We ran DFT (PBEsol) on SnGe₄O₉ (No. 5) and found that its calculated largest energy gap near the Fermi level is 3.113 eV and its calculated HOMO-LUMO energy gap ΔE_HL is 3.113 eV.

When LiSr₂SiO₄F (No. 11) is calculated with HSE06 hybrid DFT, the calculated largest energy gap near the Fermi level is 6.696 eV and the calculated HOMO-LUMO energy gap ΔE_HL is 6.696 eV.

We ran r²SCAN+rVV10 on a substitutional chlorine impurity at the sulfur site (ClS) (next to 1 Li) in Li₂ThTl₂S₄ (No. 12) (1 in 16) and found that its calculated largest energy gap near the Fermi level is 2.218 eV and its calculated HOMO-LUMO energy gap ΔE_HL is 0.000 eV.

We ran r²SCAN0 on ZrPt₂S₂Se₄ (No. 8) and found that its calculated largest energy gap near the Fermi level is 1.938 eV and its calculated HOMO-LUMO energy gap ΔE_HL is 1.938 eV.

When AgNCO (No. 148) is calculated with RS-DDH, the calculated largest energy gap near the Fermi level is 5.415 eV and the calculated HOMO-LUMO energy gap ΔE_HL is 5.415 eV.

When pyrochlore lutetium titanate (No. 227) is calculated with HSE06 hybrid DFT, the calculated largest energy gap near the Fermi level is 4.428 eV and the calculated HOMO-LUMO energy gap ΔE_HL is 4.428 eV.

When chalcopyrite zinc silicon phosphide (No. 122) is calculated with HSE06 hybrid DFT, the calculated largest energy gap near the Fermi level is 1.995 eV and the calculated HOMO-LUMO energy gap ΔE_HL is 1.995 eV. Experiment gives it a band gap of 2.07 eV (chalcopyrite, 298 K, pseudodirect, possibly indirect).

When neutral interstitial tin (Snᵢ) in Li₂SnGeS₄ (No. 8) (32-atom cell) is calculated with HSE06 hybrid DFT, the calculated largest energy gap near the Fermi level is 1.357 eV and the calculated HOMO-LUMO energy gap ΔE_HL is 1.357 eV.

When a neutral missing silver atom (VAg) (site 2 of 2) in β-silver tetraiodomercurate (35-atom cell) is calculated with PBEsol+D3(BJ), the calculated largest energy gap near the Fermi level is 1.242 eV and the calculated HOMO-LUMO energy gap ΔE_HL is 0.000 eV. When Ag2HgI4 (I-4) is measured, the band gap is 2.45 eV (nanostructure, diffuse reflectance).

When N substituting for O (site 2 of 2) in CuAsO4 (C2/c) (3.12% N) is calculated with HSE06 hybrid DFT, the calculated largest energy gap near the Fermi level is 2.413 eV, the calculated HOMO-LUMO energy gap ΔE_HL is 2.413 eV, the net spin magnetic moment per cell is 1 μB and the maximum local spin moment is 0.825 μB.

When a substitutional germanium impurity at the indium site (GeIn) in Cu₂InAlO₄ (No. 44) (1 in 4) is calculated with EV93, the calculated largest energy gap near the Fermi level is 0.487 eV and the calculated HOMO-LUMO energy gap ΔE_HL is 0.000 eV.

When WMo₂SnS₈ (No. 187) is calculated with MN15, the calculated largest energy gap near the Fermi level is 2.070 eV and the calculated HOMO-LUMO energy gap ΔE_HL is 2.070 eV.

When MgCd3S3Te (Cm) is calculated with TASK, the calculated largest energy gap near the Fermi level is 2.025 eV and the calculated HOMO-LUMO energy gap ΔE_HL is 2.025 eV.

We ran r²SCAN+D4 on a neutral gallium antisite on the indium site (GaIn) (site 3 of 3) in InGaSeTe (No. 156) (36-atom cell) and found that its calculated largest energy gap near the Fermi level is 0.355 eV and its calculated HOMO-LUMO energy gap ΔE_HL is 0.355 eV.

When a substitutional tellurium impurity at the selenium site (TeSe) in BiSeO₃Cl (No. 19) (1 in 4) is calculated with SOGGA11-X, the calculated largest energy gap near the Fermi level is 6.343 eV and the calculated HOMO-LUMO energy gap ΔE_HL is 6.343 eV.

When neutral copper in an interstitial position (Cuᵢ) in Ba₃Sr₃As₄P₂ (No. 189) (36-atom cell) is calculated with HSE06 hybrid DFT, the calculated largest energy gap near the Fermi level is 0.655 eV and the calculated HOMO-LUMO energy gap ΔE_HL is 0.000 eV.

We ran HSE06 hybrid DFT on a substitutional gallium impurity at the molybdenum site (GaMo) (site 2 of 2) in Zn₃Mo₂O₉ (No. 11) (1 in 4) and found that its calculated largest energy gap near the Fermi level is 2.414 eV, its calculated HOMO-LUMO energy gap ΔE_HL is 0.682 eV, its net spin magnetic moment per cell is 3 μB and its maximum local spin moment is 0.751 μB.

We ran HSE06 hybrid DFT on GaAl₅P₃Sb₃ (No. 25) and found that its calculated largest energy gap near the Fermi level is 0.768 eV and its calculated HOMO-LUMO energy gap ΔE_HL is 0.768 eV.

We ran HSE06 hybrid DFT on a substitutional zinc impurity at the gallium site (ZnGa) in CaGaAlS₄ (No. 15) (1 in 6) and found that its calculated largest energy gap near the Fermi level is 2.348 eV, its net spin magnetic moment per cell is 1 μB and its maximum local spin moment is 0.148 μB.

We ran r²SCAN+D3(BJ) on a substitutional titanium impurity at the vanadium site (Ti_V) in MgVO₂ (No. 141) (1 in 8) and found that its calculated largest energy gap near the Fermi level is 0.624 eV and its calculated HOMO-LUMO energy gap ΔE_HL is 0.624 eV.

We ran DSH on Cd₄HgZn₃Se₈ (No. 156) and found that its calculated largest energy gap near the Fermi level is 1.503 eV and its calculated HOMO-LUMO energy gap ΔE_HL is 1.503 eV.

When SrAlSiN3 (P21) is calculated with DD-r²SCANH, the calculated largest energy gap near the Fermi level is 5.451 eV and the calculated HOMO-LUMO energy gap ΔE_HL is 5.451 eV.

We ran DD-RSH-CAM on neutral lithium in an interstitial position (Liᵢ) in CaMg₆ZnO₈ (No. 123) (32-atom cell) and found that its calculated largest energy gap near the Fermi level is 4.350 eV and its calculated HOMO-LUMO energy gap ΔE_HL is 0.000 eV.

When substitutional phosphorus (PSi) (site 6 of 9) in silicon (No. 11) (1 in 36) is calculated with DFT-LDA, the calculated largest energy gap near the Fermi level is 0.439 eV and the calculated HOMO-LUMO energy gap ΔE_HL is 0.000 eV. In experiments on undoped Si (diamond cubic, Fd-3m), the band gap is 1.17 eV (0 K, literature experimental gap versus temperature).

We ran B1WC on a substitutional magnesium impurity at the silicon site (MgSi) in tetragonal silicon disulfide (1 in 8) and found that its calculated largest energy gap near the Fermi level is 3.310 eV, its calculated HOMO-LUMO energy gap ΔE_HL is 0.000 eV, its net spin magnetic moment per cell is 2 μB and its maximum local spin moment is 0.226 μB.

When Ag2Hg7P8Br6 (C2/m) is calculated with HSE06 hybrid DFT, the calculated largest energy gap near the Fermi level is 1.598 eV and the calculated HOMO-LUMO energy gap ΔE_HL is 1.598 eV.

When a substitutional hafnium impurity at the vanadium site (Hf_V) in kagome-staircase nickel orthovanadate (1 in 4) is calculated with HSE06 hybrid DFT, the calculated largest energy gap near the Fermi level is 2.253 eV, the calculated HOMO-LUMO energy gap ΔE_HL is 0.195 eV, the net spin magnetic moment per cell is 11 μB and the maximum local spin moment is 1.717 μB. When undoped Ni3V2O8 (Kagome staircase, Cmce) is measured, the band gap is 2.29 eV (single crystal, 300 K, optical absorption).

We ran HSE06 hybrid DFT on MgCu2SnTe4 (I-42m) (remark: doubtful) and found that its calculated largest energy gap near the Fermi level is 0.901 eV.

When tetragonal magnesium orthotitanate is calculated with DD-PBE0, the calculated largest energy gap near the Fermi level is 6.231 eV and the calculated HOMO-LUMO energy gap ΔE_HL is 6.231 eV.

We ran HISS on Ga7P2As2Sb3 (Cm) and found that its calculated largest energy gap near the Fermi level is 0.434 eV and its calculated HOMO-LUMO energy gap ΔE_HL is 0.434 eV.

We ran HSE06 hybrid DFT on As substituting for Se in HfSeH2 (R3m) (1 in 16) and found that its calculated largest energy gap near the Fermi level is 1.021 eV and its calculated HOMO-LUMO energy gap ΔE_HL is 0.000 eV.

We ran HISS on Cs₃RbCu₂P₂ (No. 6) and found that its calculated largest energy gap near the Fermi level is 1.711 eV and its calculated HOMO-LUMO energy gap ΔE_HL is 1.711 eV.